Calculated properties

r²SCAN run on TiAl in P2₁/m finished: mass density = 3.880 g/cc, average nearest-neighbour interatomic distance = 2.797 Å, a = 2.855 Å, lattice parameter b = 4.611 Å, c = 4.868 Å, lattice angle β of the conventional cell = 90.02 degrees [measured: TiAl (γ, L1_0, P4/mmm): density 3.837 g/cm³]
HSE06 run on PdIn in Pm-3m, +2% biaxial strain in the (111) plane, other dimensions held finished: electronic DOS in a window of about ±0.2 eV centered on the Fermi energy = 0.276 states/eV per atom, mean carrier speed at the Fermi energy = 12.62 10⁵ m/s, strain energy = 12.55 meV atom⁻¹, average in-plane stress (tensile positive) = 5.360 GPa
HISS run on TiTaNbIr in F4̄3m finished: calculated band gap = 0.00 eV
HSE06 run on MgZnCdS₃ in P1 finished: average volume per atom = 22.6 Å^3/atom
PBEsol run on Y₃TaS₇ in Cmcm finished: lowest zone-centre optic mode frequency (negative when imaginary) = -98.04 cm^-1
LDA run on Zr₄BN₃ in Pm3̄m finished: enthalpy of formation = -1.83 eV per atom
HSE06 run on MgTiIrZn in F-43m finished: B0 = 148 GPa
r²SCAN run on InGaZnO₄ in R3m, uniaxial strain ε = +2% along [0001] finished: a = 3.291 Å, c = 26.28 Å, mass density = 6.345 g/cc, average nearest-neighbour interatomic distance = 1.991 Å, shortest Ga–neighbor distance in the first coordination shell = 1.900 Å, maximum first-shell bond length around gallium = 1.992 Å [measured: InGaZnO4 (R-3m): density 6.1 g/cm³ (single crystal, epitaxial film, X-ray reflectivity)]
HISS run on RbBrCl₂ in R3̄m finished: elastic tensor component C13 = 5.10 GPa, elastic tensor component C33 = 30.12 GPa, elastic tensor component C44 = 5.29 GPa, νH = 0.319, isotropic aggregate VP = 2.351 km s⁻¹, transverse acoustic velocity vT in polycrystalline form = 1.213 km s⁻¹
r²SCAN run on Ruddlesden-Popper Sr₂TiO₄ in I4/mmm, shear strain of +3% between the [100] and [001] directions finished: static dielectric constant κ = 59.3 [measured: unstrained Sr2TiO4 (tetragonal Ruddlesden-Popper n=1, I4/mmm): static permittivity 39.41 (ceramic, Hakki-Coleman dielectric resonator)]
SG4 run on ScNiSn in P63mc finished: average volume per atom = 17.7 Å^3/atom [measured: ScNiSn (Pnma): volume 18.03 Å³/atom (diffraction)]
GFN1-xTB (tight binding) run on SiC in I2₁2₁2₁ finished: average volume per atom = 11.6 Å^3/atom [measured: SiC (27-layer polytype, R3m): volume 10.34 Å³/atom (diffraction)]
PBEsol run on ordered In₀.₄Ga₀.₄Al₀.₂P in Imm2 finished: directionally averaged hole effective mass (harmonic mean) = 0.393 m_e, GH = 41.75 GPa, E_VRH = 106.0 GPa, νH = 0.270, calculated Vickers hardness (empirical relation) = 6.304 GPa
PBEsol run on Ti₂RuMoN₂ in Imm2 finished: ρ(300 K) = 35.8 micro-ohm cm
HSE06 run on MgZnO2 in P63mc, at 6 GPa finished: calculated minimum direct band gap = 3.556 eV [measured: MgZnO2 (alloy, P63mc): band gap 4.5 eV (film)]
r2SCAN+SOC run on YAl₂GaN₄ in Pm finished: effective mass of electrons = 0.27 m_e